First-principles data

WN (P6_3/mmc)
functional: PET-OMat-S (machine-learned potential)
mean atomic volume: 10 Å^3/atom
observed: WN (P-6m2): volume = 10.23 Å³/atom (diffraction)

Ge2AlGa3O8 (P1)
functional: PBEsol
polycrystalline transverse sound velocity: 2.404 km s⁻¹
Debye temperature derived from elastic moduli: 328.0 K

Ga3AlN2As2 (P3m1)
functional: r2SCAN
mean atomic volume: 16 Å^3/atom

MgTiO3 (Cmc2_1)
functional: PBEsol
ε∞ (isotropic average): 5.353
directionally averaged long-wavelength refractive index: 2.314
observed: MgTiO3 (geikielite (hexagonal), R-3): refractive index = 2.19 (mean index)

SiGe (Pmma), biaxially strained by +4.5% in the (010) plane
functional: r2SCAN
mean atomic volume: 23 Å^3/atom

Zn2CdHgS4 (P-42m)
functional: PET-OMat-S (machine-learned potential)
polycrystalline transverse sound velocity: 2.173 km s⁻¹
Debye temperature derived from elastic moduli: 254.1 K

MgPb2SnTe4 (P2/m)
functional: LDA
mean atomic volume: 31 Å^3/atom

CdZnHg2Se3Te (Cm)
functional: r²SCANh
mixing enthalpy with respect to Cm CdZn3Se3Te and Cm CdHg3Se3Te: 7.922 meV/atom

WMoSiGe3 (Amm2)
functional: PET-OMAD-S (machine-learned potential)
isotropic shear modulus μ (Hill approximation): 140.3 GPa
E_VRH: 336.3 GPa
Poisson's ratio from the Hill-averaged bulk and shear moduli: 0.199
polycrystalline P-wave velocity: 6.092 km s⁻¹
polycrystalline transverse sound velocity: 3.735 km s⁻¹
Debye temperature derived from elastic moduli: 503.7 K

Ag2CuAsTe4 (I-4), +2% biaxial strain in the (110) plane
functional: PET-OMAD-S (machine-learned potential)
mean atomic volume: 30 Å^3/atom

TiV2S4Se2 (P-3m1)
functional: rVV10
density of electronic states g(E) within roughly 0.2 eV on either side of the Fermi level: 0.408 states/eV per atom
spin polarisation in the vicinity of the Fermi level: 19.79 %
max. atomic spin moment ms: 0.904 μ_B

InSn (P4/mmm)
functional: r2SCAN
mean atomic volume: 27 Å^3/atom